Computed values

When Ag (fcc polycrystalline, Fm-3m) is measured, the work function is 4.4 eV (UPS). PBE predicts that a (0001) slab of 4H-Ag [P6_3/mmc] (7.1 Å film) has a work function of 4.37 eV.
r²SCAN+D3(BJ) gives a two-dimensional (2D) nanosheet of MoPI [P6_3mc] (1 layer) (remark: doubtful) a work function of 3.39 eV.
LDA predicts that a (10-10) slab of TiCrP [P-62m] (5.5 Å film) (remark: doubtful) has a work function of 4.15 eV.
r²SCAN+D3(BJ) predicts that the (0001) surface of Li3Ga2 [R-3m] (18.4 Å film) has a work function of 4.42 eV.
PBEsol gives a (10-10) slab of L11 NiCu (5.7 Å film) a work function of 4.87 eV.
LDA gives a (0 1 0) slab of TaW [Cmme] (6.9 Å film) a work function of 5.07 eV.
PBE predicts that a (1 0 0) slab of ScNbB2 [Pmn2_1] (9.5 Å film) has a work function of 3.50 eV.
In the lab, TaS2 (P63/mmc) shows a work function of 5.6 eV. r2SCAN gives a two-dimensional (2D) nanosheet of 2H-TaS2 (4 layers) a work function of 6.09 eV.
PBE+D3(BJ) gives a sheet of VSSe [P63mc] (4 layers) (remark: doubtful) a work function of 5.85 eV.
HSE06 gives a (100) film of HfTiSi2 (about 7 Å thick (on the ordered crystal's own axes), with Ta for the outermost Ti) (remark: doubtful: this k-mesh is coarse for a metal) a work function of 3.83 eV.
PBE gives a (11-20) slab of Au3AgIn [P3m1] (4.6 Å film) a work function of 4.69 eV.
PBEsol gives a (1 0 0) slab of Ni3Fe [I4/mmm] (5.3 Å film) a work function of 4.56 eV.
WC gives a (0 1 0) slab of ReCoP [Pnma] (7.6 Å film) a work function of 5.15 eV.
Measurements on GeSe (Pnma) find a work function of 5.27 eV (photoemission). rev-vdW-DF2 predicts that a two-dimensional (2D) nanosheet of rhombohedral GeSe (5 layers) (remark: doubtful) has a work function of 5.42 eV.
PBE predicts that a sheet of Y2ClF has a work function of 3.89 eV.
PBE gives a (010) thin film of WGeSi (about 8 Å thick ({001} on the underlying tetragonal axes), with Pt for the outermost Ge) a work function of 4.73 eV.
LDA gives a (1 1 0) slab of PtAl [P4/mmm] (13.7 Å film) a work function of 5.00 eV.
PBE gives a (1 0 1) slab of L10 NiFe (10.3 Å film) a work function of 4.85 eV.
PBE predicts that a (1 0 1) slab of MnSi2 [I4/mcm] (5.4 Å film) (remark: doubtful) has a work function of 4.65 eV.
PBE+D3(BJ) gives a two-dimensional (2D) nanosheet of alpha-TiCl3 [R-3] (1 layer) a work function of 5.20 eV.
As measured, WN (phase not stated) has a work function of 5 eV (capacitor top electrode material). PBE predicts that a (11-20) slab of WC-type WN (4.3 Å film) has a work function of 4.40 eV.
r2SCAN predicts that a two-dimensional (2D) nanosheet of NbW2S6 has a work function of 5.93 eV.
r2SCAN gives a (1 0 0) slab of IrCoGeSi [P2_1] (18.8 Å film) a work function of 4.64 eV.
r2SCAN predicts that a (0 1 0) slab of HfWO4 [Pmmm] (10.3 Å film) has a work function of 3.07 eV.